tetragonal Al5Ta (space group P4/nmm)
functional: rev-vdW-DF2
atomic volume: 16.1 A^3/atom

monoclinic Ti2Sr5N6 (space group C2/c)
functional: HSE06+D3
atomic volume: 17.5 A^3/atom

monoclinic Sc4NCl5 (space group C2/m)
functional: vdW-DF3-opt2
atomic volume: 18.6 A^3/atom

Cs6BaCl8 (space group Fm-3m)
functional: r2SCAN meta-GGA
atomic volume: 45.6 A^3/atom

K4BeP2 (space group R-3m)
functional: r2SCAN+rVV10
atomic volume: 31.5 A^3/atom
experiment: volume = 32.36 Å³/atom (diffraction)

trigonal LaGeSbO6 (space group P312)
functional: r2SCAN meta-GGA
atomic volume: 13.3 A^3/atom

monoclinic CsNa2Be6B5O15 (space group C2)
functional: r2SCAN meta-GGA
atomic volume: 11.2 A^3/atom
experiment: volume = 11.24 Å³/atom (293 K, diffraction)

PbGe2O6 (space group P42/mnm)
functional: r2SCAN meta-GGA
atomic volume: 10.8 A^3/atom

rhombohedral PrBa2SbO6 (space group R-3)
functional: r2SCAN meta-GGA
atomic volume: 16.0 A^3/atom

monoclinic NiMgLa2O6 (space group C2/m)
functional: r2SCAN+U+rVV10
atomic volume: 11.3 A^3/atom

rhombohedral Na2SnB2O6 (space group R-3)
functional: r2SCAN meta-GGA
atomic volume: 10.8 A^3/atom

tetragonal Ga2Co5Fe (space group P4/mmm)
functional: revTPSS
atomic volume: 11.1 A^3/atom

hexagonal AlNb2ZrC2 (space group P63/mmc)
functional: r2SCAN meta-GGA
atomic volume: 14.1 A^3/atom

triclinic lithium cadmium borate (space group P-1)
functional: r2SCAN meta-GGA
atomic volume: 10.9 A^3/atom
experiment: volume = 10.99 Å³/atom (diffraction)

W3As2O12 (space group P21/c)
functional: HSE06 hybrid DFT
atomic volume: 14.9 A^3/atom

trigonal GaGeO3 (space group P-31m)
functional: r2SCAN meta-GGA
atomic volume: 12.4 A^3/atom

tetragonal Mn2ThGe2 (space group I4/mmm)
functional: r2SCAN meta-GGA
atomic volume: 18.9 A^3/atom

MgSnO3 (space group R3c)
functional: r2SCANh
atomic volume: 11.0 A^3/atom

tetragonal silicon dioxide (space group I-42d)
functional: r2SCAN meta-GGA
atomic volume: 14.9 A^3/atom
experiment: SiO2 (P3221): volume = 13.03 Å³/atom (diffraction)

tetragonal Pd4Sr2P3 (space group I-4m2)
functional: r2SCAN meta-GGA
atomic volume: 19.0 A^3/atom

CuBe2GaSe4 (space group I-42m)
functional: r2SCAN meta-GGA
atomic volume: 19.4 A^3/atom

orthorhombic Mn2BaO3 (space group Immm)
functional: r2SCAN meta-GGA
atomic volume: 14.0 A^3/atom
experiment: volume = 14.23 Å³/atom (diffraction)

LuMnSi (space group Pnma)
functional: r2SCAN+rVV10
atomic volume: 17.8 A^3/atom
experiment: volume = 17.65 Å³/atom (diffraction)

orthorhombic AgCa2Sr (space group Cmcm)
functional: r2SCAN meta-GGA
atomic volume: 37.0 A^3/atom

chalcopyrite zinc tin arsenide
functional: rev-vdW-DF2
atomic volume: 25.8 A^3/atom
experiment: volume = 25.04 Å³/atom (diffraction)

monoclinic HgLa2S4 (space group C2/m)
functional: r2SCAN meta-GGA
atomic volume: 28.9 A^3/atom

rhombohedral Sc2NaAsTe2 (space group R-3m), no spin
functional: r2SCAN meta-GGA
atomic volume: 25.8 A^3/atom

tetragonal ZnLuAsO (space group P4/nmm)
functional: r2SCAN meta-GGA
atomic volume: 16.6 A^3/atom

cubic Pd6Na2P (space group Fm-3m)
functional: r2SCAN meta-GGA
atomic volume: 16.4 A^3/atom

orthorhombic phosphorus sesquisulfide (space group Pnma)
functional: HSE06+D3
atomic volume: 22.8 A^3/atom

tetragonal Ni2LaGeSb (space group P4/nmm)
functional: r2SCAN+rVV10
atomic volume: 18.5 A^3/atom

orthorhombic AsPO5 (space group P212121)
functional: HSE06 hybrid DFT
atomic volume: 11.3 A^3/atom
experiment: volume = 11.14 Å³/atom (diffraction)